First-principles data

At the PBEsol level, Al4PAs3 (Amm2) (at 6 GPa) shows a volume per atom of 20.8 Å³/atom.
At the PBEsol level, BaSn2 (Pnma) shows a volume per atom of 34.2 Å³/atom. Experimentally, BaSn2 (P-3m1) has a volume of 34.65 Å³/atom (293 K, diffraction).
According to SCAN, TiSi2-type titanium digermanide (-0.5% uniaxial strain along [001]) has a near-Fermi-level density of states (DOS, window half-width ≈ 0.2 eV) of 0.335 states/eV per atom, an energy difference ΔE with respect to the unstrained lattice of 0.415 meV atom⁻¹ and a longitudinal stress in uniaxial tension (+) or compression (−) of -1.376 GPa.
At the r2SCAN level, Zr4N2TeSe (P-6m2) shows an electrical resistivity at 300 K of 35.0 micro-ohm cm.
At the r²SCAN+D3(BJ)-ATM level, aluminum phosphate (P2_1) shows a volume per atom of 14.8 Å³/atom. In the lab, AlPO4 (P3121) shows a volume of 12.86 Å³/atom (diffraction).
At the PBEsol level, Nb3Ru (Fm-3m) shows an electron-phonon mass enhancement parameter λ of 0.272 and an electron mean free path at 300 K of 12.40 nm.
At the MACE-MPA-0 (machine-learned potential) level, NaRhSe2 (R-3m) shows a B0 of 42 GPa.
According to LDA, Ag3AuO2 (R-3m) (remark: doubtful: it relaxed to a cell whose proportions differ from the given one's by over 8%) has a volume per atom of 16.5 Å³/atom.
At the PBEsol level, ZrTi2VGe2 (P4mm) shows a basal-plane ρλ of 10.16 10⁻¹⁶ Ω m², a bulk resistivity × MFP, c direction of 20.69 10⁻¹⁶ Ω m² and a Hill-averaged Poisson ratio of 0.335.
According to HSE06, BaNiRhGe2 (I-4m2) has a near-Fermi-level density of states (DOS, window half-width ≈ 0.2 eV) of 0.451 states/eV per atom.
According to evGW@r²SCAN, chalcopyrite zinc tin arsenide (+1% biaxial strain in the (001) plane) has a theoretical lowest direct band-gap energy E_dir of 0.551 eV. When unstrained ZnSnAs2 (I-42d) is measured, the band gap is 0.7 eV.
At the r²SCAN+rVV10 level, Y3O (P6_322) shows a formation enthalpy of -1.55 eV/atom.
At the PET-MAD-S 1.6 (machine-learned potential) level, RuIrGa2 (P4/mmm) shows an elastic modulus C44 of 88.09 GPa, a Hill-averaged Poisson ratio of 0.297, a speed of sound (longitudinal, polycrystalline) of 4.921 km s⁻¹, a transverse wave speed cT in a polycrystalline solid of 2.644 km s⁻¹ and a Debye temperature from elastic wave velocities of 368.1 K.
At the r2SCAN level, MnP-type tungsten phosphide (Pnma) (+3% biaxial strain in the (001) plane) shows a near-Fermi-level density of states (DOS, window half-width ≈ 0.2 eV) of 0.431 states/eV per atom, an energy difference ΔE with respect to the unstrained lattice of 24.35 meV atom⁻¹ and an average in-plane normal stress (+ tensile, − compressive) of 8.349 GPa.
According to LDA, SrAgO2 (P4/mmm) has a volume per atom of 14.0 Å³/atom.
At the r2SCAN level, Mg3CdS4 (P-43m) shows a largest normal-mode wavenumber at the simulation cell's Brillouin-zone center of 339.9 cm-1.